Calculated properties

Calculations on trigonal BaSr$_{2}$Al$_{2}$MoO$_{9}$ in P$\bar{3}$m1, trigonal with r2SCAN meta-GGA (remark: doubtful) yield a hole effective mass (harmonic mean over directions) of 1.233 m_e.
With DFT (PBEsol), we obtain for GeO2 in Pna21 (+0.5% uniaxial strain along [100]) a volume per atom of 15.6 Å^3/atom. In the lab, unstrained GeO2 (P42/mnm) shows a volume of 9.21 Å³/atom (diffraction).
With CHGNet 0.3.0 (machine-learned potential), we obtain for orthorhombic Sr$_{2}$Bi$_{2}$O$_{7}$ in Imma, orthorhombic (-2.4% uniaxial strain along [001], other dimensions held) an energy difference ΔE with respect to the unstrained lattice of 4.408 meV/atom and a uniaxial normal stress (compression negative) of -3.780 GPa.
Calculations on monoclinic K$_{4}$Pd$_{2}$SO$_{5}$ in Cm, monoclinic with optPBE-vdW yield a computed bandgap energy of 0.65 eV.